Computed values

## Sr2ZnF6 [Cmce]
a Pourbaix diagram (r2SCAN, with tabulated energies of ions and oxides) results
max. atomic fraction in aqueous or gaseous species (O and H not counted, pH = 5 to 9, E = 0.6 to 1 V): 100 %
V(O-containing solid products)/V(parent) at the parent's least stable point for pH = 5 to 9 and E = 0.6 to 1 V: 0.2
highest energy above the Pourbaix hull in the window pH 5 to 9, 0.6 V to 1 V: 0.28 eV per atom
maximum log₁₀ solubility (mol/kg) for pH 5–9 and potentials from 0.6 to 1 V: 0.00

## Cd2P2O7 [C2/m]
a Pourbaix diagram (r2SCAN, with tabulated energies of ions and oxides) results
max. atomic fraction in aqueous or gaseous species (O and H not counted, pH = 5 to 9, E = 0.6 to 1 V): 100 %
V(O-containing solid products)/V(parent) at the parent's least stable point for pH = 5 to 9 and E = 0.6 to 1 V: 0.0
highest energy above the Pourbaix hull in the window pH 5 to 9, 0.6 V to 1 V: 0.09 eV per atom
maximum log₁₀ solubility (mol/kg) for pH 5–9 and potentials from 0.6 to 1 V: 0.00

## Pb3TeO4I2 [Amm2]
a Pourbaix diagram (r2SCAN, with tabulated energies of ions and oxides) results
max. atomic fraction in aqueous or gaseous species (O and H not counted, pH = 5 to 9, E = 0.6 to 1 V): 100 %
V(O-containing solid products)/V(parent) at the parent's least stable point for pH = 5 to 9 and E = 0.6 to 1 V: 0.4
highest energy above the Pourbaix hull in the window pH 5 to 9, 0.6 V to 1 V: 0.10 eV per atom

## plumboselite (Pb₃O₂(SeO₃))
a Pourbaix diagram (r2SCAN+rVV10, with tabulated energies of ions and oxides) results
max. atomic fraction in aqueous or gaseous species (O and H not counted, pH = 5 to 9, E = 0.6 to 1 V): 100 %
V(O-containing solid products)/V(parent) at the parent's least stable point for pH = 5 to 9 and E = 0.6 to 1 V: 0.0
highest energy above the Pourbaix hull in the window pH 5 to 9, 0.6 V to 1 V: 0.13 eV per atom
maximum log₁₀ solubility (mol/kg) for pH 5–9 and potentials from 0.6 to 1 V: 0.00